HSE06+D3(BJ) gives Mo2Ti2S5Se3 (P3m1) (shear strain of +2.25% between the [11-20] and [1-100] directions) a near-Fermi-level density of states (DOS, window half-width ≈ 0.4 eV) of 0.110 states/eV per atom, an E_strain of 1.992 meV/atom and a shear stress σs of 1.576 GPa. HSE predicts that Co2MnIn (Fm-3m) (remark: doubtful) has a minimum optical phonon frequency ω_min at the Γ point (imaginary modes negative) of 166.3 cm⁻¹. r²SCAN gives TaHf3C2N2 (P4/mmm) (at the lattice parameters of Hf3ZrC2N2) a nearest-neighbor distance averaged over all atoms of 2.279 angstrom and a mean bond length between the Ta site and its 6 nearest neighbours of 2.295 angstrom. GGA-PBEsol gives GaIn2Lu2N5 (R-3m) (remark: doubtful) an average ε∞ of 9.493 and a long-wavelength index of refraction (isotropic average) of 3.081. GGA-PBEsol predicts that Y3FeSb (Pm-3m) has a ρ_calc of 5.857 g/cm³, a lattice parameter a of 5.013 angstrom and a mean radius of the first coordination shell around the yttrium site of 2.506 angstrom. GGA-PBEsol gives Cu4Rh (I4/m) a cell volume per atom of 12 Å^3/atom. PBEsol+DMFT predicts that NiCaC2 (Amm2) has a max. long-lived d moment (PM state) of 0.035 μB, a largest unscreened (instantaneous) d-shell local moment of 1.004 μB and a quasiparticle mass renormalization of 1.140. rVV10 gives BiSBr (P3m1) a calculated minimum direct band gap of 1.546 eV. Measurements on BiSBr (Pnma) find a smallest direct gap of 2.03 eV (film, photothermal deflection spectroscopy).